Ba2VTeO6 (R-3m) by PBE+U → largest atomic spin magnetic moment 2.640 μB
LiNbO3-type TiFeO3 by r2SCAN+rVV10 → largest atomic spin magnetic moment 3.750 μB; vs experiment: TiFeO3 (R-3): ordered moment = 4 μB (for Fe, approximate, neutron diffraction)
SrNi2Sn2 (P4/nmm) by GGA-PBE → largest atomic spin magnetic moment 0.000 μB
NaMnO2 (P-1) by r²SCAN → largest atomic spin magnetic moment 3.218 μB; vs experiment: ordered moment = 2.92 μB (for Mn, neutron powder diffraction)
iron cadmium germanide (Fe2Cd3Ge) (Fd-3m, no. 227) by GGA-PBE → largest atomic spin magnetic moment 2.340 μB
strontium nickel cobalt oxide (Sr2NiCoO6) (P4/mmm, no. 123) by GGA-PBEsol (remark: doubtful) → largest atomic spin magnetic moment 1.846 μB
GdCu3S3 (R-3) by PBE+U → largest atomic spin magnetic moment 6.870 μB
NbTiO4 (I-4m2) by WC → largest atomic spin magnetic moment 0.365 μB
In2MnTiTe4 (I-42m) by GGA-PBEsol → largest atomic spin magnetic moment 3.958 μB
manganese mercury sulfide (MnHg2S3) (I-4m2, no. 119) by GGA-PBE → largest atomic spin magnetic moment 4.436 μB
rhombohedral BiFeO3 (R3c), at 4.5 GPa by PBEsol+U → largest atomic spin magnetic moment 4.169 μB; vs experiment: BiFeO3 (R3c): ordered moment = 3.9 μB (for Fe, give or take 0.2, including the spin that spreads onto neighbouring oxygen, at 5 K, by inelastic neutron scattering, on a single crystal)
intermetallic Fe2Co2PtNi (P4mm, no. 99), ε_biax = +3.6% in the (001) plane, all other strains zero by GGA-PBE → largest atomic spin magnetic moment 2.884 μB, mean in-plane stress σ_∥ (positive = tensile) 12.46 GPa
strontium calcium iron oxide (Sr2Ca2Fe9O17) (C2, no. 5) by r²SCAN → largest atomic spin magnetic moment 4.090 μB
β-LiVAsO5, ε_[100] = +1.5%, uniaxial by PBE+U → largest atomic spin magnetic moment 1.036 μB
Cu2SeSO8 (Amm2, no. 38) by GGA-PBE → largest atomic spin magnetic moment 0.787 μB
barium vanadium molybdenum oxide (Ba3V2MoO9) (P1, no. 1) by PBE+U → largest atomic spin magnetic moment 1.830 μB